Simulation summary

TiTaGe2Si2 (F222), (110) slab, slab thickness = 6.3 Å | r2SCAN meta-GGA | WF: 4.72 eV
VWN2 (vanadium tungsten nitride) (P-6m2), (11-20) slab, slab thickness = 7.1 Å | DFT (PBE) | WF: 4.53 eV
ZrWC2 (zirconium tungsten carbide) (P-6m2), (11-20) slab, slab thickness = 9.1 Å | DFT (PBEsol) | WF: 3.42 eV
ordered Hf0.25Zr0.75 (P63/mmc), (0001) slab, slab thickness = 5.1 Å | DFT (PBEsol) | WF: 4.18 eV
CoZnOS (P3m1), (11-20) slab, slab thickness = 5.2 Å | DFT-LDA | WF: 5.02 eV
CdSe (Fm-3m), (001) surface, 8.6 Å film | DFT (PBE) | WF: 5.06 eV
intermetallic Al2CoCu (P4/mmm), (110) slab, slab thickness = 4.0 Å | DFT (PBEsol) | WF: 4.76 eV
orthorhombic tungsten ditelluride, atomically thin sheet, number of layers: 2 | DFT-LDA | WF: 4.57 eV [observed: WTe2 (Pmn21): work function 4.9 eV ((001) face, laser ARPES)]